Computed values

Calculations on Ga2InP3 [P3m1] (-0.75% biaxial strain in the (0001) plane) with optB88-vdW yield a calculated direct band gap of 0.886 eV.
Calculations on Mo3S8W [Pmm2] (+3% biaxial strain in the (010) plane) with GFN1-xTB (tight binding) (remark: doubtful: it relaxed to a cell whose proportions differ from the given one's by over 8%) yield a calculated direct band gap of 0.948 eV.
With r²SCAN, we obtain for a 2D form of MoS4W a calculated direct band gap of 1.815 eV.
Calculations on GeO4Si [Cmmm] with LDA yield a calculated direct band gap of 3.400 eV.
With PBE0, we obtain for tausonite (strontium titanium oxide) (+0.8% biaxial strain in the (110) plane) a calculated direct band gap of 4.365 eV. Experimentally, unstrained SrTiO3 (Pm-3m) has a smallest direct gap of 3.85 eV (spectroscopic ellipsometry at room temperature).
Calculations on alpha-quartz SiO2 [P3221] (-1.5% biaxial strain in the (0001) plane, other dimensions held) with LDA yield a calculated direct band gap of 5.960 eV. As measured, unstrained SiO2 (P42/mnm) has an optical gap of 8.75 eV (single crystal, 290 K, optical absorption threshold).
Calculations on rhombohedral barium titanium oxide (+1% biaxial strain in the (0001) plane) with GGA-PBEsol yield a calculated direct band gap of 3.106 eV. Experiment gives unstrained BaTiO3 (P4mm) a smallest direct gap of 3.05 eV (298 K, optical absorption).
Calculations on CdMgTe2 [P3m1] with optB88-vdW yield a calculated direct band gap of 1.266 eV.
Calculations on zinc-blende ScN [F-43m] with GW (G0W0 from PBE) yield a calculated direct band gap of 3.450 eV. Experimentally, ScN (rock-salt, Fm-3m) has a smallest direct gap of 2.1 eV.
Calculations on K2O6TaV [P4/mmm] (at 10 GPa) with optB86b-vdW (remark: doubtful: the gap is so narrow that the bands may be crossed or inverted) yield a calculated direct band gap of 0.669 eV.
With GGA-PBE, we obtain for TiSiC2 [P63mc] (+3% biaxial strain in the (0001) plane) a calculated direct band gap of 1.097 eV.
Calculations on Ge2MgO7Sn [C2] (on the lattice of CdSnGe2O7) with HSE06@PBE yield a calculated direct band gap of 4.048 eV.
Calculations on 3C-silicon carbide [F-43m] with B3LYP yield a calculated direct band gap of 6.404 eV. In experiments on it, the smallest direct gap is 6.0 eV (3C, 298 K).
With r²SCAN, we obtain for Ruddlesden–Popper Li2Nb2O7Sr [I4/mmm] a calculated direct band gap of 2.459 eV.
Calculations on SiGe5P8 [Pm] with HSE yield a calculated direct band gap of 0.475 eV.
Calculations on Si2GeSn [Pmm2] (+3% biaxial strain in the (001) plane, other dimensions held) with PBE0 (remark: doubtful: the step to a band edge, which was taken from another method's bands, may not hold here) yield a calculated direct band gap of 1.553 eV.